First-principles data

crystal & space group & system & expt. & functional & remark & result \\
\hline
trigonal ordered Sn0.125Ge0.625Si0.25 & P3m1, trigonal & silicon-site boron (B_{Si}) (site 2 of 2), 1 in 8 & - & optB86b-vdW & doubtful & density of states within about 0.4 eV of the Fermi level 0.087 states/eV per atom \\
tetragonal Nb2Ru3Co3 & P-4m2, tetragonal & ruthenium-site gold (Au_{Ru}) (next to 4 Co, 4 Nb and 4 Ru), 8.33% Au & - & PBE & - & density of states within about 0.4 eV of the Fermi level 1.023 states/eV per atom \\
CdZnTe2 & P-4m2 & - & - & PBEsol & - & lattice constant a 4.427 Å; lattice constant c 6.321 Å \\
rhombohedral SrTiO3 (STO) & R3m, rhombohedral & - & SrTiO3 (Pm-3m): volume = 11.85 Å³/atom (diffraction) & r2SCAN & - & volume 12.0 Å³ per atom \\
CaCuO2 & P4/mmm & Na substituting for Ca, 1 in 8 & - & PBEsol & - & substitution energy 3.70 eV \\
CaCl2 & Fm-3m & - & CaCl2 (Pnnm): band gap = 10.5 eV (single crystal, XPS and quantum yield) & HSE06@PBE & - & calculated band gap 6.39 eV \\
MgGePb2N4 & I-4 & In substituting for Ge, 1 in 4 & - & PBE+D3 & doubtful: the cell isn't fully relaxed & substitution energy 0.67 eV \\
monoclinic ordered SnS1.5Se0.5 & P21/m, monoclinic & atomically thin sheet, 2 layers & - & r2SCAN+D3(BJ) & - & electron affinity 5.19 eV \\
orthorhombic SnGeSi4O12 & C222, orthorhombic & - & - & rigid-ion Morse (force field) & - & volume 15.8 Å³ per atom \\
(110)-oriented cubic Cs2CaZnBr6 surface & Fm-3m, cubic & 15.7 Å film & - & PBE & - & ionization potential 6.39 eV \\
2H-MoSSe & - & neutral molybdenum on the sulfur site (Mo_{S}), 24-atom cell, from the pure elements & - & rev-vdW-DF2 & - & defect formation energy 5.47 eV \\
(11-20)-oriented PtCoO2 delafossite surface & - & 4.3 Å film & - & PBE & - & mean distance to the nearest neighbour 1.888 Å; distance between the film's outermost nuclei 2.823 Å; shortest distance between two atoms 1.850 Å \\
(10-10)-oriented 6H-zinc sulphide surface & - & 7.7 Å film & ZnS (phase not stated): ionisation energy = 7.5 eV (photothreshold) & PBEsol & - & ionization potential 5.11 eV \\
(100)-oriented tetragonal LaCuSbO surface & P4/nmm, tetragonal & 4.1 Å film & - & PBE & - & mean distance to the nearest neighbour 2.397 Å; distance between the film's outermost nuclei 3.270 Å; shortest distance between two atoms 2.292 Å \\
orthorhombic Co2Cu2Al & Imm2, orthorhombic & - & - & r2SCAN & - & density of states within about 0.2 eV of the Fermi level 0.554 states/eV per atom; spin polarisation near the Fermi level -48.94 %; largest spin moment on one atom 1.819 μB \\
(001)-oriented rock-salt niobium monocarbide surface & Fm-3m, cubic & 9.0 Å film & NbC (Fm-3m): mean surface energy = 2.35 J/m² & MEAM (force field) & - & surface energy 2.45 J/m² \\